monoclinic ordered Sn1.5Si1.5Pb2 (Cm, no. 8) by MACE-MPA-0 (machine-learned potential) → volume 32.4 A^3/atom
Cd2HgS2Se (P3m1) by PBE+D3(BJ) → volume 26.4 A^3/atom
trigonal HfO8Si2Sn (P3m1, no. 156) by MACE-MPA-0+D3(BJ) (machine-learned potential) → volume 22.3 A^3/atom
trigonal ordered GaP0.5As0.5 (P3m1, no. 156) by DFT-PBE → volume 22.2 A^3/atom
tetragonal AgCuTi2 (P4mm, no. 99), (001) in-plane biaxial strain of -0.75% by EAM (force field) (remark: doubtful: it relaxed to a cell whose proportions differ from the given one's by over 8%) → volume 16.4 A^3/atom
tetragonal BiCaFZn (P4/nmm, no. 129) by PET-MAD-S 1.6 (machine-learned potential) → volume 21.0 A^3/atom
monoclinic AuCu3Sn4 (C2/m, no. 12), (001) in-plane biaxial strain of +1.6% by DFT (r2SCAN) → volume 20.0 A^3/atom
tetragonal AlNbRu2 (P4/mmm, no. 123) by PET-OMAD-S (machine-learned potential) → volume 14.4 A^3/atom; vs experiment: AlNbRu2 (Fm-3m): volume 14.43 Å³/atom (diffraction)
cubic BaO6PbTi2 (Fm-3m, no. 225), pressurized to 16 GPa by DFT-PBEsol → volume 11.5 A^3/atom
tetragonal Al2HfMgO6 (P4/mmm, no. 123) by DFT-PBEsol → volume 9.4 A^3/atom
tetragonal ordered GaP0.8As0.2 (I-4, no. 82) by GFN1-xTB (tight binding) → volume 22.8 A^3/atom
cubic ordered Ge0.125Si0.875 (P-43m, no. 215) by DFT (r2SCAN) → volume 20.4 A^3/atom
orthorhombic MgSc2Ta (Pmm2, no. 25), pressurized to 8 GPa by DFT-PBEsol → volume 19.0 A^3/atom
YCo5 (P6/mmm) by DFT (r2SCAN) → volume 13.7 A^3/atom; vs experiment: volume 13.88 Å³/atom (diffraction)
cubic perovskite lead metastannate (Pm-3m, no. 221) by DFT-PBEsol → volume 13.4 A^3/atom; vs experiment: PbSnO3 (Fd-3m): volume 15.39 Å³/atom (diffraction)
hexagonal ordered Ge1.5Si1.5N4 (P-6, no. 174), pressurized to 15 GPa by MACE-MPA-0 (machine-learned potential) → volume 10.9 A^3/atom
MgZnO2 (P3m1), +1% biaxial strain in the (0001) plane by rigid-ion Morse (force field) → volume 11.9 A^3/atom
HfZr2TiSi4 (Pmm2), at 4 GPa by PET-MAD-S 1.6 (machine-learned potential) → volume 16.8 A^3/atom
tetragonal AuIn (P4/mmm, no. 123), relaxed from Cmmm by DFT-PBEsol → volume 19.9 A^3/atom
CoRuSi2 (P4mm) by PET-OMat-S (machine-learned potential) → volume 12.4 A^3/atom
cubic lead zirconate (Pm-3m, no. 221) by DFT-PBEsol → volume 14.2 A^3/atom; vs experiment: PbZrO3 (Pbam): volume 14.25 Å³/atom (300 K, diffraction)
hexagonal AuNdPb (P63mc, no. 186) by DFT-PBEsol → volume 25.4 A^3/atom
monoclinic GeO8Si2Sn (C2, no. 5) by DFT-PBEsol → volume 15.4 A^3/atom
SnSi4Ge5 (Cm), +1.2% biaxial strain in the (010) plane by PET-OMat-S (machine-learned potential) → volume 23.7 A^3/atom
tetragonal ordered AlAs0.5P0.5 (P-4m2, no. 115), -3% [001] uniaxial strain by PET-OMAD-S (machine-learned potential) → volume 21.4 A^3/atom
B2Al2N3P (Pm) by MACE-MPA-0 (machine-learned potential) → volume 10.0 A^3/atom
hexagonal ReS4Se4V3 (P-6m2, no. 187) by PBE+D3(BJ) → volume 18.0 A^3/atom
GeSiCSn (Cm), +3% biaxial strain in the (001) plane by DFT-PBE → volume 19.5 A^3/atom
monoclinic CNNbTi (Cm, no. 8) by SCAN → volume 10.5 A^3/atom
orthorhombic antimony selenoiodide (SbSeI) (Pnma, no. 62), (100) in-plane biaxial strain of +2.4% by PET-OMAD-S+D3(BJ) (machine-learned potential) → volume 28.8 A^3/atom; vs experiment: unstrained SbSeI (Pnma): volume 31.15 Å³/atom (diffraction)
27R-silicon carbide, (0001) in-plane biaxial strain of -1.2% by DFT-PBEsol → volume 10.1 A^3/atom; vs experiment: unstrained SiC (27-layer polytype, R3m): volume 10.34 Å³/atom (diffraction)
2H-copper indium oxide, (11-20) in-plane biaxial strain of +1.6% by PET-MAD-S 1.6 (machine-learned potential) → volume 13.9 A^3/atom; vs experiment: unstrained CuInO2 (R-3m): volume 13.60 Å³/atom (diffraction)